LDA run on MoWFe2Ga4Ge4 (I-42m) finished: average volume per atom = 15.2 Å³/atom
PBEsol run on D019 Fe₃Ga(0001) surface, 6.2-Å-thick slab finished: surface energy per unit area = 2.20 J/m²
LDA run on GeSi7 (R3), neutral Si vacancy (site 1 of 3), 32-atom cell finished: DOS within ~0.4 eV of E_F = 0.182 states/eV per atom
PBE run on zinc-blende MgTe, neutral tellurium vacancy, cell size N_atoms = 32 finished: average outward displacement of the defect's nearest neighbors = -0.368 angstrom, largest host-atom relaxation distance = 0.368 angstrom
PBE+D3(BJ) run on corundum-type In₂O₃(0001) surface (R3̄c), 7.4-Å-thick slab finished: surface energy per unit area = 1.27 J/m²
MACE-MPA-0 (machine-learned potential) run on PtPdNi₂ (Pmmm) finished: Voigt–Reuss–Hill shear modulus = 80.59 GPa, Hill-averaged Young's modulus = 213.0 GPa
PBE run on YIn₂GaO₆ (R3), neutral gallium antisite on the yttrium site, 40-atom supercell, elemental reference states finished: E_f = 4.86 eV
r²SCAN+rVV10 run on ordered K₀.₅Rb₀.₅Au(110) surface (Fm3̄m), 11.6-Å-thick slab finished: calculated direct band gap = 1.016 eV
PBE run on InGaSbAs (Pm) finished: excess enthalpy over a mechanical mixture of R3m InGaSb₂ and R3m InGaAs₂ = 24.72 meV per atom
PBEsol run on CdZnSeTe(112̄0) surface (R3m), 8.6-Å-thick slab finished: calculated bandgap energy = 1.50 eV
CHGNet 0.3.0 (machine-learned potential) run on ilmenite LiNbO₃ finished: average volume per atom = 11.7 Å³/atom [experimental value: volume 11.26 Å³/atom (diffraction)]
r²SCAN run on PdAuSn₈(010) surface (C222), 11.8-Å-thick slab finished: electron work function = 4.14 eV
PBE run on ordered Hf₀.₅Zr₀.₅C (R3̄m) finished: DOS within ~0.4 eV of E_F = 0.155 states/eV per atom
PBE run on InGaS₃ (R32) finished: C44 = 16.79 GPa, Voigt-Reuss-Hill Poisson ratio ν_VRH = 0.358, polycrystalline longitudinal sound velocity = 4.914 km/s, isotropic aggregate V_S = 2.308 km/s, Θ_D (elastic) = 281.4 K
PBEsol run on cotunnite-type CaF₂(010) surface, 8.9-Å-thick slab finished: average nearest-neighbour interatomic distance = 2.241 angstrom, z_max − z_min of the slab's atomic positions = 7.946 angstrom, minimum atomic pair distance r_min = 2.193 angstrom
LDA run on alpha-CsPbI₃ finished: direction-averaged hole mass m_h (harmonic mean) = 0.134 mₑ